First-principles data

At the hybrid DFT (HSE06) level, the (001) face of AgIn4 in I4/m, tetragonal (d_slab = 7.3 Å) (remark: doubtful: the cell's symmetry or starting geometry may have kept it from a lower structure) shows a vacuum work function of 4.13 eV.
According to r2SCAN+SOC, a Sb_{Bi} center (site 1 of 2) in Ba2Bi2O7 in Imma, orthorhombic (1/8 substitution) (remark: doubtful: it includes the strain energy of another functional's geometry) has a substitution energy E_sub of -2.69 eV.
At the hybrid DFT (HSE06) level, TiPo in P63/mmc shows a density of electronic states g(E) within roughly 0.2 eV on either side of the Fermi level of 0.497 states/eV per atom and an avg. Fermi velocity vF of 2.389 10⁵ m/s.
At the AM05 level, an Au_{Ag} center (9-fold site) in α-MgAgSb (1/8 substitution) shows a calculated electronic gap between occupied and empty levels of 0.000 eV.
At the DFT (LDA) level, the (100) surface of Ru2Co3 in C2/m (7.2 Å film) shows a calculated energy gap of 0.00 eV.
According to vdW-DF3-opt1, a (110) film of Sc2PdCu2 (about 12 Å thick (on the ordered crystal's own axes), with Au for the outermost Cu) has a density of electronic states g(E) within roughly 0.2 eV on either side of the Fermi level of 0.600 states/eV per atom.
According to DFT (PBEsol), the (010) face of Ca2Mg3Au2Ga in Cm, monoclinic (d_slab = 4.4 Å) has a specific surface energy of 0.92 J m-2.
According to LAK, a neutral C vacancy (next to 4 Si) in Sn3Si5C2Ge6 in P1 (32-atom cell, from the pure elements) (remark: doubtful: it includes the strain energy of another functional's geometry) has an energy of formation of 0.05 eV.
According to DFT (PBEsol), Si substituting for In (site 3 of 3) in Pt3In2 in P63/mmc (1 in 16) has a substitution energy E_sub of -0.07 eV.
According to DFT (r2SCAN), an Al_{Co} center in Fe6CoPt in Pmmm, orthorhombic (1/4 substitution) has a substitution energy E_sub of 0.02 eV.
At the optB88-vdW level, a Sb_{Ge} center in Mg2YCu2Ge2 in R-3m, rhombohedral (1/8 substitution) shows a density of electronic states g(E) within roughly 0.4 eV on either side of the Fermi level of 0.242 states/eV per atom.
According to mTASK, the (001) surface of IrRh8 in I4/mmm (5.7 Å film) has a density of electronic states g(E) within roughly 0.2 eV on either side of the Fermi level of 1.334 states/eV per atom.
At the HISS level, the (010) surface of MgBe2Te3 in Cc (6.3 Å film) shows a valence band maximum below the vacuum level of 6.03 eV.
At the DFT (LDA) level, Hf4MoPd in P4/mmm, tetragonal shows a density of electronic states g(E) within roughly 0.2 eV on either side of the Fermi level of 1.270 states/eV per atom.
According to TASK, a neutral Al vacancy (site 3 of 5) in GaAl7N8 in Amm2 (48-atom cell) has a maximum local spin moment of 0.344 Bohr magnetons.
At the DFT (PBEsol) level, CsMgAgS2 in Cmme, orthorhombic (remark: doubtful) shows a hole effective mass (harmonic mean over directions) of 0.563 m_0.
According to DFT (PBEsol), Al2Te5 in I4/m, tetragonal has a volume per atom of 30.5 Å^3/atom.
At the DFT (r2SCAN) level, CaAgF3 in R3c, rhombohedral shows a me* of 0.57 m_0.
At the PBEsol+D3 level, the (010) face of Mg2HgS3 in Fdd2, orthorhombic (d_slab = 18.2 Å) shows a calculated Eg (direct) of 1.935 eV.
According to DFT (PBEsol), a Va_{S}⁰ center (site 1 of 10) in V3S5 in P1, triclinic (32 atoms per supercell) has a density of electronic states g(E) within roughly 0.4 eV on either side of the Fermi level of 0.488 states/eV per atom, a spin polarization near the Fermi level of 8.55 %, a total spin moment ms of the cell of 1.039 Bohr magnetons and a maximum local spin moment of 1.037 Bohr magnetons.
At the DFT (r2SCAN) level, Mn substituting for Pd (site 2 of 3) in Pd3Bi2S2 in C2/m (1 in 12) shows an a-axis length of 11.86 Å, a b-axis length of 8.415 Å, a c-axis lattice parameter of 8.305 Å, an average distance from the dopant site to its 2 nearest neighbors of 2.281 Å and a lattice volume change on a per-atom basis of -0.069 %.
At the hybrid DFT (HSE06) level, Hf substituting for Mo (next to 8 Mo) in Ta3Mo5 in Im-3m (1 in 20) shows a density of electronic states g(E) within roughly 0.4 eV on either side of the Fermi level of 0.552 states/eV per atom.
At the DFT (PBEsol) level, RbCdBiBr6 in P312, trigonal shows a volume per atom of 37.9 Å^3/atom.
Measurements on Sr2SnO4 (Cmce) find an optical gap of 4.6 eV (roughly, at an unstated temperature, by optical absorption). According to rev-vdW-DF2, Sr2SnO4 in Cmce, orthorhombic has a calculated widest DOS gap near the Fermi level EF of 2.950 eV and a calculated electronic gap between occupied and empty levels of 2.950 eV.